DFT results

formula  symmetry  case  functional  result  measured
strontium trisulfide  P-421m  -  HSE06  volume 23 Å³/atom  -
GaBr2O4(ClO2)  P1  gap: HSE06, wavelength: 589, thickness: 500  r2SCAN with independent particles and HSE06's gap  electronic permittivity by independent particles 3.06  -
Nb4CoSi  P4/mcc  -  isotropic Eliashberg theory in r2SCAN  superconducting temperature by isotropic Eliashberg theory 6.3 K  superconducting temperature = 6 K
CsSnBrCl2  P4/mbm  -  G0W0 with spin-orbit coupling  calculated band gap 1.7 eV  CsSnBrCl2 (alloy, Pm-3m): band gap = 2.42 eV (diffuse reflectance)